First-principles data

Calculations on the (150) surface plane of CuAl$_2$Si$_2$As$_5$ (C2) with r2SCAN (remark: may be polar) yield a surface energy of 0.82 J/m^2.

Calculations on SiNOF$_5$ (P1) with HSE06 yield a calculated band gap E$_g$ of 4.85 eV.

With r2SCAN with independent particles and HSE06's gap, we obtain for LiCaBr3Cl2 (Pnma) (gap: HSE06, wavelength: 589, thickness: 500) a polarization anisotropy of the absorption onset of 0.55 eV, a linear absorption coefficient at a wavelength of 589 nm of 0.00 per μm, a theoretical maximum solar cell efficiency for a film 500 nm thick of 5.1 % and an ε$_∞$ (IPA) of 4.46.

With r2SCAN, we obtain for Na$_4$Li$_8$Sn$_3$Sb (R3m) a net magnetic moment μ of 0.00 μB/atom.

With a thermal average over PBEsol's bands (fitted to HSE06's, with spin-orbit coupling), we obtain for alpha-GeTe (R3m) (carriers: holes) a hole transport effective mass m*$_σ$ from HSE06 bands of 0.180 mₑ.

With r2SCAN, we obtain for lutetium nickel borocarbide (LuNi$_2$B$_2$C) (I4/mmm) a volumetric mass density of 8.67 g/cc, a formation energy with respect to competing phases of -19 meV per atom, a cohesive energy per atom of 6.16 eV atom⁻¹ and a Fermi-level density of states of 0.54 per eV per atom.

With r2SCAN+rVV10, we obtain for Hf(TeO$_3$)$_2$ (R$\bar{3}$) an average volume per atom of 18.1 Å³/atom.

With r2SCAN+rVV10, we obtain for ZnNb$_4$Se$_8$ (F$\bar{4}$3m) an average volume per atom of 21.8 Å³/atom.

Calculations on MnAlSi (P4/nmm) with HSE06 yield a N$_v$*K* (electrons, HSE06) of 7.5, a HSE06 electron effective mass along the lightest direction of 1.29 mₑ, a HSE06 electron effective mass along the heaviest direction of 1.66 mₑ, a minimum vertical separation between the two lowest conduction bands near the CBM (HSE06) of 0.65 eV, an assured n-type complexity factor calculated with the HSE06 hybrid functional of 4.4 and an assured conduction-band density of states effective mass at the HSE06 level of 4.35 mₑ.

With HSE06, we obtain for anatase (titanium dioxide) (temperature: 300) a lattice part of the thermal conductivity parallel to c at 300 K (Boltzmann transport theory, HSE06 hybrid DFT) of 6.31 W m-1 K-1. Experimentally, TiO2 (I41/amd) has a thermal conductivity of 4.3 W/(m K) (film, 345 nm, along c, 295 K, time-domain thermoreflectance).

With r2SCAN, we obtain for GeNBr (Pca2$_1$) a volumetric mass density of 4.23 g/cc and a formation energy with respect to competing phases of -7 meV per atom.

With r2SCAN, we obtain for the (110) surface of Sr2CaGa8 (Immm) a WF of 3.56 eV.

Calculations on MoFe$_2$Si$_5$ (P$\bar{4}$n2) with r2SCAN yield a largest site-resolved magnetic moment of 0.99 μB and a spontaneous magnetization of 0.00 T.

Calculations on Pb$_5$Te (Imm2) with r2SCAN yield an average volume per atom of 32.4 Å³/atom.

Calculations on ZrSn2O6 (Pmn21) (temperature: 300) with Boltzmann equation in the hybrid HSE06 yield a directionally averaged HSE06 κ$_L$ at 300 K of 25.8 W m-1 K-1, a LTC in the most thermally resistive direction at 300 K from the phonon Boltzmann equation at the HSE06 level of 20.10 W m-1 K-1, a ratio of maximum to minimum directional lattice thermal conductivity at 300 K from the Boltzmann transport equation with HSE06 of 1.74, a phonon ⟨Γ/ω⟩ at 300 K (HSE06, BTE) of 1.10 % and a HSE06 BTE fraction of phonon thermal conductivity arising from intermode tunneling at 300 K of 4.00 %.

Calculations on BeB$_2$O$_4$ (R$\bar{3}$) with r2SCAN yield a clamped-ion permittivity ε$_∞$ computed with the r2SCAN functional of 2.91.

Calculations on Na2TaNbO4 (Pm) with r2SCAN yield a volumetric mass density of 7.15 g/cc, a formation energy with respect to competing phases of 156 meV per atom and a cohesive energy per atom of 5.79 eV atom⁻¹.

With r2SCAN+U, we obtain for NbV$_3$O$_{10}$ (P4) a net magnetic moment μ of 0.00 μB/atom.

With first-order quasi-harmonic phonons in HSE06 (with r2SCAN's k-mesh correction), we obtain for Sc2ZrS5 (C2/m) a V(300 K) from first-order QHA with HSE06 of 22.87 Å³/atom and a fraction of the positive expansion contribution compensated by NTE modes (mode Grüneisen parameter γ$_i$ < 0) at 300 K, calculated with HSE06 of 1 %.

With r2SCAN, we obtain for Ca$_2$Sc$_4$SiSe$_5$ (P2/m) a hyperbolic bandwidth of 0.50 eV, a metric chroma (C*) of 6, a L* of 57, a color coordinate a* of 6, a CIE b* of 2 and a lowest principal plasma energy of 1.54 eV.

With r2SCAN+rVV10, we obtain for Ag$_3$CuSi$_2$Te$_6$ (P$\bar{1}$) an average volume per atom of 29.4 Å³/atom.

With r2SCAN, we obtain for the (100) surface of AgGaSi2As4 (I-4) an ionisation energy of 4.86 eV.

With r2SCAN, we obtain for YTaO4 (I41/amd) a volumetric mass density of 6.32 g/cc and a cohesive energy per atom of 7.33 eV atom⁻¹. Experimentally, YTaO4 (phase not stated) has a density of 7.5 g/cm³ (Nb-activated phosphor).

With HSE06, we obtain for tin arsenide (SnAs) (C2/m) a calculated E$_g$^dir of 0.53 eV.